DFT results

r²SCAN+SOC predicts that Pb3Si4Ge7 (R3m) (remark: doubtful: it includes the strain energy of another functional's geometry) has an E_form of 0.2 eV atom⁻¹. PBEsol gives PbCs2Cl3I (I4mm) a mean high-frequency relative permittivity of 3.493 and a long-wavelength refractive index n∞ averaged over polarisation directions of 1.869. PBEsol gives InAgCu3 (Cm) a polycrystalline longitudinal sound velocity of 4.149 km s⁻¹, a transverse sound velocity vt of the polycrystalline aggregate of 1.691 km s⁻¹ and a Debye temperature ΘD from the average sound velocity of 234.9 K. DD-r²SCANH predicts that zircon-type VLuO4 (I41/amd) (uniaxial strain ε = +2.4% along [001]) has a calculated energy band gap of 5.4 eV. Experimentally, unstrained VLuO4 (I41/amd) has a band gap of 3.79 eV (normal-incidence reflectance maximum). LDA predicts that TiMg2Se4 (Fd-3m) (at 1.5 gigapascals) has a calculated energy band gap of 1.3 eV. HSE06 gives AlIrHfMg (F-43m) a lowest optical phonon frequency at Γ (imaginary shown as negative) of 142.0 cm-1. EAM (force field) predicts that NiPt2Au9 (C2/m) (+3% biaxial strain in the (001) plane, other dimensions held) (remark: without LO-TO splitting) has a maximum zone-center phonon frequency (no LO-TO splitting) of 165 cm-1. r2SCAN predicts that Mg3HgTe2Se2 (Cmm2) (remark: doubtful) has a hole effective mass (harmonic mean over directions) of 0.346 m0.